- PbSi4C5 (space group P3m1): RPBE calculated lowest direct bandgap 1.413 eV
- Sn₂GeSiO₈ (space group #35), +3% biaxial strain in the (010) plane, other dimensions held: revPBE calculated lowest direct bandgap 0.307 eV
- Ti₂LuKO₆ (space group #38): GGA-PBE calculated lowest direct bandgap 2.914 eV
- SrHfO3 (space group Imma), -1% uniaxial strain along [100]: HSE06@PBE calculated lowest direct bandgap 5.925 eV; vs experimental value: SrHfO3 (Pnma): band gap 6.1 eV (film, spectroscopic ellipsometry)
- fluorite CdF₂, -3.6% biaxial strain in the (001) plane, other dimensions held: GW (G₀W₀@PBE) calculated lowest direct bandgap 6.518 eV; vs experimental value: unstrained CdF2 (Fm-3m): smallest direct gap 8.4 eV
- In2AlN3 (space group Immm), on the lattice of Sc2AlN3: optB88-vdW calculated lowest direct bandgap 1.555 eV
- ε-FeSi (space group P213): HSE (remark: doubtful: the step to a band edge, which was taken from another method's bands, may not hold here) calculated lowest direct bandgap 1.457 eV; vs experimental value: smallest direct gap 0.07 eV (cubic FeSi (B20), single crystal, 7 K, spectroscopic ellipsometry)
- PtSnS₂Se₂, freestanding sheet: HSE03 calculated lowest direct bandgap 2.137 eV